PBEsol run on Cs2AgSbI6 [P4/mmm] finished: volume = 42 Å³/atom
PBE run on Sn2HfSr3O9 [P4/mmm] finished: average electron effective mass = 0.26 mₑ
LDA run on zinc-blende cadmium telluride, +3% shear strain between [110] and [001] finished: strain energy = 1.993 meV per atom, σ_shear = 0.634 GPa
PBE run on ilmenite-type NiMnO3 [R-3] (remark: not the ground state; doubtful: the gap is so narrow that the bands may be inverted) finished: hole effective mass mh* harmonically averaged over directions = 1.568 mₑ
PBE run on ordered Hf0.5Ti0.5O2 [P21/m] finished: average electron effective mass = 1.82 mₑ
PBEsol run on Ta2Nb3N5 [P-6m2], -2.4% biaxial strain in the (0001) plane finished: unit-cell edge length a = 2.860 Å, cell length c = 14.46 Å, calculated density = 11.52 g/cm^3, average nearest-neighbor distance = 2.192 Å, minimum first-shell distance around Ta = 2.190 Å, distance from Ta to its farthest first-shell neighbor = 2.198 Å
PET-MAD-S 1.6 (machine-learned potential) run on TaNbC [P3m1], +1.5% biaxial strain in the (0001) plane finished: volume = 14 Å³/atom
r²SCAN run on europium selenide (EuSe) [Fm-3m], on the lattice of EuS (remark: doubtful) finished: DOS within ~0.2 eV of EF = 0.576 states/eV per atom, spin polarization near EF = 79.14 %
PBE run on Ni3Pd [Fm-3m], at 2 GPa finished: unit-cell edge length a = 5.782 Å, calculated density = 9.705 g/cm^3, average nearest-neighbor distance = 2.504 Å, minimum first-shell distance around Pd = 2.504 Å, distance from Pd to its farthest first-shell neighbor = 2.504 Å, volume change = -1.093 %
PBE+D4 run on Ga4Al3N4As3 [Cm] finished: formation energy = -0.5 eV/atom
HSE06 run on tin carbide (SnC) [P63mc] finished: computed Eg = 1.7 eV
MACE-MPA-0 (machine-learned potential) run on CrAl5 [P6322], -1.5% biaxial strain in the (0001) plane finished: volume = 14 Å³/atom
WC run on ordered ZnS0.5Se0.5 [P-6m2], at 4 GPa finished: computed Eg = 0.0 eV
PBE run on GeSi2O6 [C2], -0.8% uniaxial strain along [001] finished: unit-cell edge length a = 8.828 Å, cell parameter along the b axis = 5.011 Å, cell length c = 5.531 Å, calculated density = 3.051 g/cm^3, average nearest-neighbor distance = 1.644 Å, average transverse strain = 0.177 %
MS2 run on NiFeB2 [P2/c] finished: DOS within ~0.4 eV of EF = 0.365 states/eV per atom, spin polarization near EF = -22.71 %, max. atomic spin moment ms = 0.638 μB
r²SCAN run on PdAg2H4 [I4/mmm] finished: DOS within ~0.2 eV of EF = 0.031 states/eV per atom
PET-OMAD-S (machine-learned potential) run on CsSnClIBr [P4/mmm], +2.4% uniaxial strain along [100], other dimensions held finished: strain energy = 3.022 meV per atom, uniaxial normal stress (compression negative) = 0.990 GPa
PBE run on Ti3Sr2BaO9 [P-3m1], +2% biaxial strain in the (0001) plane finished: average electron effective mass = 0.59 mₑ
PBEsol run on ordered CdS0.75Te0.25 [Cm], at 4 GPa (remark: doubtful: it relaxed to a cell whose proportions differ from the given one's by over 8%) finished: average electron effective mass = 0.11 mₑ
PET-OMat-S (machine-learned potential) run on Ru2ThSi2 [I4/mmm] (remark: without LO-TO splitting) finished: ω_max(Γ) = 379 1/cm
HSE06@PBE run on Pb2Mg3SiCl18, atomically thin sheet finished: EA = 6.0 eV
SevenNet-l3i5 (machine-learned potential) run on AlGaSc2O6 [R3] finished: formation energy = -2.9 eV/atom
MACE-MPA-0 (machine-learned potential) run on Ni2FeB3 [C2/m], +1.5% shear strain between [100] and [010] finished: strain energy = 0.747 meV per atom, σ_shear = 2.019 GPa
PBE+U run on Zn2Ni4Na2O7 [P42nm] finished: volume = 12 Å³/atom
r²SCAN run on Ta3CB2 [Amm2] finished: formation energy = -0.4 eV/atom
PBEsol run on tetragonal germania, -1.2% biaxial strain in the (001) plane finished: strain energy = 3.396 meV per atom, direction-averaged in-plane stress σip (positive for tension) = -4.651 GPa
PBEsol run on CaScBiTe2Se2 [P2/m] finished: mean Bi-site bond distance (CN = 6) = 2.988 Å
PBE run on NaRb3H4 [Pmmm] finished: unit-cell edge length a = 4.014 Å, cell parameter along the b axis = 5.837 Å, cell length c = 8.234 Å, calculated density = 2.439 g/cm^3, average nearest-neighbor distance = 2.784 Å, minimum first-shell distance around Rb = 2.806 Å
SevenNet-l3i5 (machine-learned potential) run on PbZnSb4O12 [P-31m] finished: softest optical mode frequency at q = 0 (negative if unstable) = 58.20 1/cm
PBEsol run on copper zinc germanium selenide (Cu2ZnGeSe4) [I-4], -0.75% biaxial strain in the (001) plane finished: volume = 21 Å³/atom [experiment: unstrained Cu2ZnGeSe4 (I-42m): volume 21.73 Å³/atom (diffraction)]
PBE+D3 run on AlLiPI [P63mc] (remark: doubtful) finished: DOS within ~0.2 eV of EF = 0.169 states/eV per atom
PBEsol run on fcc cobalt (remark: doubtful) finished: K0 = 237 GPa [experiment: bulk modulus 187 GPa (fcc)]